Computed values

Calculations on a zirconium substitutional on titanium in Mo₂Ti (No. 139) (on 1 of 9 sublattice sites) with DFT-r2SCAN yield an a of 3.146 angstrom, a c of 9.640 angstrom, an average nearest-neighbor distance at the 8-coordinate dopant site of 2.818 angstrom and a relative change in volume per atom of 1.371 %.

Calculations on the (100) surface plane of BGeNaO₄ (No. 82) (4.8 Å thick film) with mBEEF yield a calculated smallest direct gap of 4.846 eV.

With DFT-PBEsol, we obtain for CoGa₄Ru₂Sc (No. 166) an elastic tensor component C33 of 201.6 GPa, an elastic tensor component C44 of 67.56 GPa, a Poisson's ratio (Hill) of 0.339, a longitudinal sound speed in the polycrystalline material of 5.220 km s⁻¹, an isotropic aggregate VS of 2.578 km s⁻¹ and a Debye temperature derived from elastic moduli of 358.5 K.

Calculations on a germanium substitutional on arsenic in As₂In₄NP (No. 111) (on 1 of 8 sublattice sites) with DFT-HSE06 yield a substitution energy of 1.60 eV.

With rev-vdW-DF2, we obtain for the (100) surface plane of CuHfSc (No. 129) (7.8 Å thick film) a mean density of states in a window of roughly ±0.2 eV centred on EF of 1.405 states/eV per atom.

Calculations on the (010) surface of Au3In4Sb2 (Immm) (9.4 Å film) with DFT-HSE06 yield a calculated band-gap energy of 0.00 eV.

With DFT-r2SCAN, we obtain for a neutral nitrogen-on-boron antisite defect in As₂BGa₃N₂ (No. 8) (32-atom simulation cell) a mean density of states in a window of roughly ±0.4 eV centred on EF of 0.091 states/eV per atom.

With DFT-r2SCAN, we obtain for neutral boron at an interstitial site in BaGe₆ (No. 11) (supercell of 28 atoms, under barium-rich conditions) a ΔEf of 2.18 eV.

Calculations on AgBr₁₂CuPd₂ (No. 12) with rev-vdW-DF2 yield an average volume per atom of 27.6 Å^3/atom.

With MS-B86bl, we obtain for Cu substituting for Co in B2 CoAl (Pm-3m) (1 in 16) a mean density of states in a window of roughly ±0.4 eV centred on EF of 0.471 states/eV per atom.

With DFT-HSE06, we obtain for the (110) surface of SrReF6 (Fm-3m) (9.2 Å film) a surface energy γ of 0.55 J/m².

Calculations on Na₂S₄SnZn (No. 121) with DFT-PBEsol yield a heat of formation of -0.79 eV per atom.

With PET-OMAD-S (machine-learned potential), we obtain for a lutetium substitutional on niobium in niobium tetratelluride (No. 15) (on 1 of 6 sublattice sites) a substitution energy of -1.11 eV.

Calculations on AsCu₃S₄ (No. 215) with optPBE-vdW yield an average volume per atom of 19.2 Å^3/atom. In the lab, AsCu3S4 (Pmn21) shows a volume of 18.46 Å³/atom (diffraction).

Calculations on a (001) thin film of YZn₃ (about 10 Å thick, with mercury in place of the outermost zinc) with DFT-r2SCAN yield a mean density of states in a window of roughly ±0.2 eV centred on EF of 0.462 states/eV per atom.

With DFT-PBEsol, we obtain for the (010) surface of PtNi2Ag3O6 (C2/m) (13.5 Å film) a surface energy γ of 0.93 J/m².